Simulation summary

1. RbSn2Br5 (I4/mcm): BLYP enthalpy of formation -1.1 eV per atom
2. AgPdI3O9 (P-1): rev-vdW-DF2 enthalpy of formation -0.4 eV per atom
3. L12 Au$_{3}$Pd: revPBE+D3 enthalpy of formation -0.1 eV per atom [measured: Au3Pd (alloy, Fm-3m): formation enthalpy -32 kJ/mol, or -0.082 eV/atom (298 K, direct reaction calorimetry)]
4. SnF$_{4}$ (No. 139): r²SCAN enthalpy of formation -2.6 eV per atom [measured: formation enthalpy -1171 kJ/mol, or -2.428 eV/atom]
5. scheelite-type SrMoO4 (I41/a): GGA-PBEsol enthalpy of formation -2.6 eV per atom [measured: formation enthalpy -1561.1 kJ/mol (298 K)]
6. ThSi (No. 62): rev-vdW-DF2 enthalpy of formation -0.7 eV per atom [measured: formation enthalpy -128 kJ/mol, or -0.6633 eV/atom (orthorhombic, 298 K)]
7. Zr$_{5}$Ge$_{3}$ (No. 193): PET-MAD (a learned potential that was trained on r2SCAN), at its own relaxed structure and not DFT's enthalpy of formation -0.9 eV per atom
8. Ag$_{2}$KSbS$_{4}$ (No. 121): r2SCAN+D3 enthalpy of formation -0.5 eV per atom
9. rock-salt EuO: BLYP enthalpy of formation -2.9 eV per atom [measured: formation enthalpy -592 kJ/mol (298 K)]
10. Cs$_{2}$TeI$_{6}$ (No. 225): HSE06, corrected for spin-orbit coupling enthalpy of formation -0.9 eV per atom
11. Cr$_{2}$HgS$_{4}$ (No. 227): r²SCAN enthalpy of formation -0.9 eV per atom
12. orthorhombic BeSiN2 (Pna21): HSEsol enthalpy of formation -1.4 eV per atom